Calculations on a sheet of InGaSe2 (on the lattice of InGaS2) with PBEsol+D3 yield a hole effective mass (harmonic mean over directions) of 0.267 mₑ.

With SevenNet-0 (machine-learned potential), we obtain for SnPb3S4 (Cmmm) a formation energy of -0.50 eV/atom.

When Co (Fm-3m) is measured, the volume is 11.17 Å³/atom (diffraction). With GGA-PBEsol, we obtain for Co (cobalt metal) (#225) a cell volume per atom of 10.4 Å3/atom.

With r²SCAN+D3(BJ)-ATM, we obtain for ordered Ga0.25Al0.75As (#38) (ε = +3% along [100], all other strain components zero) a minimum optical phonon frequency ω_min at the Γ point (imaginary modes negative) of 71.33 cm^-1.